Calculated properties

ordered Ge₀.₂₅Si₀.₇₅ (Cm, #8)
functional: DFT-r2SCAN
volume: 20.7 Å³ per atom

Cu3P (P6322)
functional: vdW-DF-C09
volume: 13.7 Å³ per atom
measured: Cu3P (P63cm): volume = 12.48 Å³/atom (diffraction)

MnSrGe (P4/nmm, #129)
functional: PET-OMat-S (machine-learned potential)
volume: 24.4 Å³ per atom
measured: volume = 24.26 Å³/atom (diffraction)

CoFe₂ (P3̄m1, #164), (0001) plane strained biaxially by +1.5%
functional: PET-OMat-S (machine-learned potential)
volume: 11.7 Å³ per atom

ordered Mo₀.₃₇₅W₀.₆₂₅ (Cmmm, #65)
functional: DFT-PBEsol
volume: 15.6 Å³ per atom

CsNa2TaS4 (I-42m)
functional: DFT-HSE06
volume: 30.0 Å³ per atom

CdI2-type SiS₂ (P3̄m1, #164), (0001) plane strained biaxially by +1.5%
functional: HSE06+D3
volume: 18.7 Å³ per atom
measured: unstrained SiS2 (I-42d): volume = 21.34 Å³/atom (diffraction)

AlNiCrTi (F4̄3m, #216)
functional: DFT-r2SCAN
volume: 14.0 Å³ per atom

ScIrRhGa (F-43m)
functional: WC
volume: 14.8 Å³ per atom

AlAgPd₂ (P4/mmm, #123)
functional: PET-OMAD-S (machine-learned potential)
volume: 14.7 Å³ per atom

ordered Hf₀.₅Zr₀.₅Au (Pmmm, #47)
functional: HISS
volume: 19.4 Å³ per atom

Al2Se2ClBr (Cm)
functional: PBEsol+D3(BJ)-ATM
volume: 25.8 Å³ per atom